Formula & Space group & Case & Theory & Remark & Highest-frequency Γ mode without LO–TO splitting [cm-1] & measured \\
\hline
trigonal AgInAsCl & #156 & (0001) biaxial strain, ε = -1% & DFT (LDA) & without LO-TO splitting & 249 & - \\
2H-SiGe & - & - & DFT (r2SCAN) & without LO-TO splitting & 413 & Si0.5Ge0.5 (diamond-type random alloy, Fd-3m): highest zone-centre phonon 490 cm⁻¹ (film, 300 K, Raman scattering) \\
B2 MgLa & Pm-3m & -3% biaxial strain in the (001) plane & DFT (PBE) & without LO-TO splitting & 200 & - \\
Hg3SiO5 & P4/nmm & - & MACE-MPA-0 (machine-learned potential) & without LO-TO splitting & 839 & - \\
orthorhombic bismuth antimonate & #65 & pressure: 8 GPa & DFT (PBEsol) & without LO-TO splitting & 738 & BiSbO4 (C2/c) at ambient pressure: highest zone-centre phonon 783 cm⁻¹ (powder, Raman) \\
hexagonal zinc(II) selenide & #186 & lattice parameters set to ZnS values & DFT (r2SCAN) & without LO-TO splitting & 279 & unstrained ZnSe (zinc blende, F-43m): highest zone-centre phonon 205 cm⁻¹ (powder, 300 K, Raman scattering) \\
orthorhombic HfZr$_{3}$Si$_{4}$ & #25 & - & PET-MAD-S 1.6 (machine-learned potential) & without LO-TO splitting & 357 & - \\
orthorhombic KLiTa$_{2}$O$_{6}$ & #65 & - & MACE-MPA-0+D3(BJ) (machine-learned potential) & without LO-TO splitting & 906 & - \\